Calculated properties

AuCsF4 (No. 71) by DSH+SOC → computed E_gap 7.84 eV
ZnHgCd2Se4 (No. 8), (001) biaxial strain, ε_∥ = +1.6%, ε_⊥ = 0 by B3PW91 → computed E_gap 1.27 eV
RbKCa2Sb2 (P4mm) by PBEsol → computed E_gap 1.53 eV
Al3P2As (No. 44), +1.5% isotropic strain within the (100) plane by optB88-vdW → computed E_gap 1.47 eV
Al2GeS (I-42d) by HSE06 → computed E_gap 1.77 eV
Zn4CdSSe4 (No. 160) by HSE12s → computed E_gap 1.98 eV
Pb3SnO6 (R-3), at 3 GPa by HSE06 → computed E_gap 1.88 eV
HfV5W2 (I4/mmm) by HISS → computed E_gap 0.00 eV
Ga2WTi5 (No. 139) by PBEsol → computed E_gap 0.00 eV
Al2NiTi (No. 63) by MS2 → computed E_gap 0.00 eV
NaH2I (No. 11) by HSE06+D3 → computed E_gap 5.44 eV
Al2InN3 (No. 156), 1.5 GPa by PBEsol → computed E_gap 1.16 eV
B5N2P2As (No. 119) by B3PW91 → computed E_gap 1.59 eV
double perovskite Ba2ScTaO6 (Fm-3m) by AM05 → computed E_gap 3.00 eV; vs experiment: band gap 4.66 eV (powder, diffuse reflectance)
PbIrRuO6 (No. 149), 8 GPa by HSE06 (remark: doubtful) → computed E_gap 0.00 eV
InPdTiMg (No. 99), lattice parameters set to MgTiCuIn values by HSEsol → computed E_gap 0.00 eV
Ga3Cs3Sb2AsH3 (No. 146) by PBE0-1/3 → computed E_gap 2.61 eV
Sc2ZnAl (P4/mmm), +3% biaxial strain in the (110) plane by HSE06 → computed E_gap 0.00 eV
B2 AlRh, -2% isotropic strain within the (111) plane by optPBE-vdW → computed E_gap 0.00 eV
Au2BaO2 (No. 141) by r2SCAN → computed E_gap 1.97 eV
PbCd3STe3 (No. 156) by r2SCAN → computed E_gap 0.86 eV
B3PAsSb (No. 8) by HSE06 → computed E_gap 1.30 eV
RuIrCaSi2 (No. 119) by HSE06 → computed E_gap 0.00 eV
Cu2InBSe4 (I-4) by MS2 → computed E_gap 0.85 eV
TiSiO4 (No. 65) by DD-r2SCANH+SOC → computed E_gap 3.23 eV
tetragonal BiOBr (P4/nmm) by HSE06 (remark: doubtful: it relaxed to a cell whose proportions differ from the given one's by over 8%) → computed E_gap 3.28 eV; vs experiment: band gap 2.8 eV (matlockite (PbFCl type), approximate)
InGa3P2Sb2 (Pm) by r2SCAN → computed E_gap 0.00 eV
PtNiLa2Si2 (No. 7) by r2SCAN → computed E_gap 0.00 eV
SnZnAgCuS4 (No. 82) by r2SCAN0 → computed E_gap 2.18 eV; vs experiment: SnZnAgCuS4 (I-4): band gap 1.57 eV (film, reflectance)
Ti3Mo2 (R-3m), +1% biaxial strain in the (0001) plane by HISS → computed E_gap 0.00 eV
Al2GaPAs2 (No. 156), -1.2% isotropic strain within the (0001) plane by HSE06 → computed E_gap 1.84 eV
Al5GaN5P (No. 156) by HSE06 → computed E_gap 0.00 eV